DFT results

Calculations on hexagonal PbTe (P6<sub>3</sub>/mmc) (uniaxially strained by +2% along [0001]) with DFT (LDA) yield a volume of 33.6 Å³ per atom. As measured, unstrained PbTe (Fm-3m) has a volume of 29.18 Å³/atom (diffraction). Calculations on monoclinic Na<sub>2</sub>HgSiS<sub>3</sub>Se (Cm) with BEEF-vdW yield a formation energy of -0.76 eV per atom. Calculations on orthorhombic Cr<sub>4</sub>CoNiB<sub>4</sub> (Pmmm) (ε<sub>biax</sub> = +1% in the (100) plane) with DFT (r2SCAN) yield a longest distance from Co to its first shell of neighbours of 1.994 Å and a strain normal to the (100) plane of -0.886 %. Calculations on orthorhombic MgZn<sub>5</sub>S<sub>6</sub> (C222) (uniaxially strained by -2% along [001]) with M05 yield a reflectance at 589 nm of 13.74 %, a refractive index at 589 nm of 2.178, an extinction coefficient at 589 nm of 0.000, a refractive index at 193 nm of 3.045 and an extinction coefficient at 193 nm of 0.696. Calculations on cubic Mo<sub>3</sub>Rh (Pm-3n) with DFT-PBEsol yield a volume of 15.0 Å³ per atom. With DFT (r2SCAN), we obtain for orthorhombic SrCaIrPtSn<sub>4</sub> (Amm2) (ε<sub>biax</sub> = -1% in the (001) plane) a volume of 23.4 Å³ per atom. With PBEsol+SOC, we obtain for orthorhombic Sc<sub>2</sub>MnCuSi<sub>4</sub> (Amm2) a net magnetic moment of 0.19 μB per atom. With r²SCAN+SOC, we obtain for VPt4Si5 (P3m1) (+2.4% biaxial strain in the (0001) plane, other dimensions held) a calculated band gap of 0.00 eV. Calculations on rhombohedral Pt<sub>3</sub>PdSe<sub>8</sub> (R-3m) (applied [11-20]–[0001] shear of +1.8%) with HSE06+D3(BJ) yield a calculated band gap of 0.00 eV. Calculations on C6H11NO2 (Pna21) with M06-SX yield a calculated band gap of 6.98 eV. With PET-OMat-S (machine-learned potential), we obtain for tetragonal BaLa<sub>2</sub>CuS<sub>5</sub> (I4/mcm) a volume of 24.0 Å³ per atom. Calculations on rhombohedral GeSi<sub>6</sub>C<sub>3</sub> (R3m) (under 1.5 GPa) with r²SCAN+rVV10 (remark: doubtful: the cell's symmetry or starting geometry may have kept it from a lower structure) yield a density of states within about 0.2 eV of the Fermi level of 0.278 states/eV per atom. With DFT (LDA), we obtain for KPbCoH6 (Cm) (remark: doubtful) a hole mass (harmonic mean over directions) of 1.731 m_e. With TM, we obtain for tetragonal TiCrAl<sub>6</sub> (P4/mmm) a density of states within about 0.2 eV of the Fermi level of 0.422 states/eV per atom, a spin polarisation near the Fermi level of -10.00 % and a largest spin moment on one atom of 2.076 μB. With TM, we obtain for monoclinic Sr<sub>2</sub>RhZn (P2<sub>1</sub>/m) a density of states within about 0.2 eV of the Fermi level of 0.477 states/eV per atom. With DFT-PBEsol, we obtain for monoclinic Mn<sub>2</sub>TaNbO<sub>8</sub> (P2) a largest spin moment on one atom of 3.563 μB. Calculations on tetragonal Sc<sub>2</sub>Co<sub>9</sub>Ga (P4/mmm) with DFT (r2SCAN) yield a net magnetic moment of 1.00 μB per atom. Calculations on cubic double perovskite Sr<sub>2</sub>AlTaO<sub>6</sub> ((110) biaxial strain, ε<sub>∥</sub> = +1.5%, ε<sub>⊥</sub> = 0) with r²SCAN0 yield an onset of strong absorption (10 per μm) of 6.815 eV, a reflectance at 589 nm of 9.951 %, a refractive index at 589 nm of 1.922, an extinction coefficient at 589 nm of 0.000, a refractive index at 193 nm of 2.447 and an extinction coefficient at 193 nm of 0.025. With DSH, we obtain for MoTe2 (P-6m2) (at 2 GPa) (remark: doubtful) a refractive index at 589 nm of 4.830. When MoTe2 (2H, P63/mmc) at ambient pressure is measured, the refractive index is 4.84 (at 1550 nm, in the basal plane, spectroscopic ellipsometry). Calculations on SrPdCu4 (P-6m2) (+1.5% biaxial strain in the (0001) plane) with DFT (r2SCAN) yield an energy relative to the unstrained cell of 2.817 meV/atom and a mean in-plane stress, positive in tension of 1.974 GPa. Calculations on Zr2VS4Se2 (P3m1) (at 4 GPa) with HSE06+D3(BJ) yield a calculated band gap of 0.00 eV. With r²SCAN+rVV10, we obtain for Zr2PbB (R-3m) a density of states within about 0.2 eV of the Fermi level of 0.288 states/eV per atom and a mean Fermi velocity of 6.443 10⁵ m/s. With DFT (r2SCAN), we obtain for B4 MgS (initial structure: wurtzite) (remark: doubtful: two programs disagree under PBEsol; without LO-TO splitting) a highest zone-center phonon frequency of 340 cm⁻¹. When MgS (Fm-3m) is measured, the highest zone-centre phonon is 240 cm⁻¹ (infrared spectroscopy). Calculations on monoclinic MgHg<sub>2</sub>STe<sub>2</sub> (Cm) (under 1.5 GPa) with hybrid DFT (HSE06) yield a calculated band gap of 0.92 eV. With HISS, we obtain for Co2PtCu (P4mm) (on the lattice of Co2NiCu) a density of states within about 0.2 eV of the Fermi level of 0.272 states/eV per atom, a spin polarisation near the Fermi level of -23.62 % and a largest spin moment on one atom of 2.122 μB. With DFT (r2SCAN), we obtain for cubic NbCoCu<sub>4</sub> (F-43m) (lattice parameters set to NbIrCu<sub>4</sub> values) a net magnetic moment of 0.11 μB per atom. Calculations on monoclinic MgHgZn<sub>2</sub>TeSe<sub>3</sub> (Cc) with PET-OMAD-S+D3(BJ) (machine-learned potential) yield a transverse speed of sound in a polycrystal of 1.730 km/s and an elastic Debye temperature of 197.5 K. With EAM (force field), we obtain for tetragonal ZrPt<sub>8</sub> (I4/mmm) a volume of 16.0 Å³ per atom. With MS1, we obtain for Ti4Fe5Ga (P4/mmm) a density of states within about 0.2 eV of the Fermi level of 0.264 states/eV per atom. With DFT (r2SCAN), we obtain for AuAlGeSe4 (I-4) a bulk modulus of 41 GPa. Calculations on rhombohedral CoAgCu<sub>3</sub> (R3m) (ε<sub>biax</sub> = -2% in the (0001) plane) with DFT (r2SCAN) yield a strain normal to the (0001) plane of 1.393 %. With hybrid DFT (HSE06), we obtain for cubic ZnS (Pm-3m) a calculated band gap of 0.00 eV. Experimentally, ZnS (phase not stated) has a band gap of 3.8 eV (direct).